First-principles data

## SnGe3Se4 (Pm)
LDA results
lowest optical phonon at the zone centre (negative if imaginary): 34.78 cm⁻¹

## InNaCs<sub>2</sub>Br<sub>3</sub>Cl<sub>3</sub> (#42)
r2SCAN results
volume: 32 Å³ per atom

## stannite ZnAg<sub>2</sub>SiS<sub>4</sub>
HSE06 results
calculated smallest direct gap: 2.499 eV
hole mass (harmonic mean over directions): 1.048 m_e
observed: ZnAg2SiS4 (Pc): optical gap 3.28 eV (at an unstated temperature, by diffuse reflectance spectroscopy)

## Zr<sub>3</sub>GeO<sub>8</sub> (#12)
rigid-ion Morse (force field) results
lowest optical phonon at the zone centre (negative if imaginary): 168.5 cm⁻¹